HSE06+D3 predicts that La4Cu6MnS10 (P-1, #2) (remark: D3 may have made this false) has a calculated lowest direct bandgap of 2.49 eV. RPBE gives Pb2(VO)3(SeO3)5 (Pnma, #62) (remark: it relaxed far from the starting structure) a V/N of 17 A^3/atom. In experiments on it, the volume is 14.74 Å³/atom (293 K, diffraction). revPBE+D3 gives HgCr2S4 (Fd-3m) (remark: D3 may have made this false) a calculated bandgap of 0.0 eV. Experiment gives it an optical gap of 1.4 eV (spinel, 298 K). optB88-vdW predicts that GdFeO3 (Pnma, #62) has a bulk modulus B0 of 173 GPa. When GdFeO3 (Pnma) is measured, the bulk modulus is 182.9 GPa (orthorhombic perovskite, single crystal, high-pressure single-crystal X-ray diffraction). GGA-PBEsol gives Ti2InC (P63/mmc) a V/N of 15 A^3/atom. GGA-PBE gives antifluorite K2S a V/N of 35 A^3/atom. In the lab, it shows a volume of 33.65 Å³/atom (diffraction). RPBE predicts that cubic SrTiO3 (Pm-3m, #221) has a bulk modulus B0 of 157 GPa. In experiments on it, the bulk modulus is 183 GPa (cubic, polycrystal, 293 K). HISS predicts that Zn2In2S5 (R3m) (on the r2SCAN+rVV10 structure) has a calculated lowest direct bandgap of 1.19 eV. Experiment gives it a band gap of 2.5 eV (IIIa, 300 K, direct, E perpendicular to c, reflection). BLYP predicts that Ba3Tb2P4S16 (Pbcn, #60) (remark: 4f levels left out) has a calculated bandgap of 2.4 eV. HSE06+D3 gives Pd(IO3)2 (Pbca) a calculated lowest direct bandgap of 3.05 eV. LDA predicts that scheelite-type PbWO4 (I41/a) (remark: of the electrons alone, at long wavelengths) has a n of 2.30 and a birefringence δ of 0.0820. As measured, it has a refractive index of 2.269 (stolzite, at 589 nm) and a size of the birefringence of 0.08 (stolzite, at 589 nm). r2SCAN+D3 predicts that delafossite CuFeO2 (remark: without LO-TO splitting) has an ω_max(Γ) of 682 1/cm. Measurements on it find a highest zone-centre phonon of 692.3 cm⁻¹ (rhombohedral delafossite, single crystal, Raman spectroscopy). GGA-PBEsol predicts that Gd4GaSbS9 (Aea2, #41) has an a of 13.435 Å, a cell parameter along the b axis of 13.705 Å and a lattice parameter c of 14.010 Å. In the lab, it shows a = 13.573, b = 13.896, c = 14.098 Å (293 K, diffraction, on the paper's own axes). HSE06, corrected for spin-orbit coupling predicts that Th2Se5 (Pbcn, #60) has a calculated bandgap of 1.5 eV. r2SCANh predicts that Li2SO4·H2O (P21) (on the r2SCAN structure) has a calculated bandgap of 7.4 eV. r²SCAN gives CsLaP4O12 (P21) a calculated bandgap of 6.1 eV. r2SCAN+D4 gives Y5Sn3 (P6_3/mcm, #193) a formation energy from the elements of -0.9 eV atom⁻¹. Experimentally, it has a formation enthalpy of -582.4 kJ/mol (calorimetry). rev-vdW-DF2 gives cubic perovskite KNbO3 a V/N of 13 A^3/atom. Measurements on KNbO3 (P4mm) find a volume of 12.98 Å³/atom (diffraction). optB86b-vdW gives hexagonal Ti5Si3 an a of 7.441 Å and a lattice parameter c of 5.097 Å. In experiments on it, a = 7.429 Å (Mn5Si3 type). G0W0 from r2SCAN+U gives ilmenite-type NiTiO3 (geometry optimized at the r²SCAN+U level) a calculated lowest direct bandgap of 4.32 eV. r2SCAN-L predicts that B20 OsSi has a formation energy from the elements of -0.3 eV atom⁻¹. As measured, it has a formation enthalpy of -65.2 kJ/mol, or -0.338 eV/atom (298 K). r2SCAN+D3 predicts that MoI2 (Cmce, #64) has a formation energy from the elements of -0.4 eV atom⁻¹. Measurements on it find a formation enthalpy of -105 kJ/mol. rVV10 gives calcite CaCO3 a bulk modulus B0 of 83 GPa. Measurements on it find a bulk modulus of 67 GPa (powder, synchrotron X-ray diffraction to 1.75 GPa). vdW-DF2 predicts that spinel ZnCr2S4 (Fd-3m, #227) has a calculated lowest direct bandgap of 1.17 eV.